Computed values

B2 NiGa (Pm-3m), -2% biaxial strain in the (110) plane | vdW-DF2 | density of states N(E) averaged over approximately E$_{F}$ ± 0.2 eV: 0.525 states/eV per atom | mean magnitude of the group velocity on the Fermi surface: 6.087 10⁵ m/s | strain energy: 5.295 meV/atom | mean in-plane stress (negative in compression): -2.446 GPa
MnLiAsO$_{4}$ (No. 82) | PET-OMat-S (machine-learned potential) | atomic volume: 14.2 Å³/atom
V4TaC5 (I4/mmm) | MS2 (remark: doubtful: it includes the strain energy of another functional's geometry) | ΔE$_{f}$: -0.44 eV atom⁻¹
Co3Ni5B4 (Amm2), -2% biaxial strain in the (001) plane | PBEsol | magnetization M: 0.14 μB/atom
Bi2YScO6 (P3m1) | PBE | atomic volume: 14.2 Å³/atom
AgNO$_{2}$ (No. 44) | r²SCAN | atomic volume: 13.3 Å³/atom [experimental value: volume 14.10 Å³/atom (diffraction)]
Ge$_{3}$NbO$_{8}$ (No. 115) | MACE-MPA-0 (machine-learned potential) | atomic volume: 10.5 Å³/atom
Sr2HfPbO6 (I4/m) | r²SCAN | atomic volume: 14.1 Å³/atom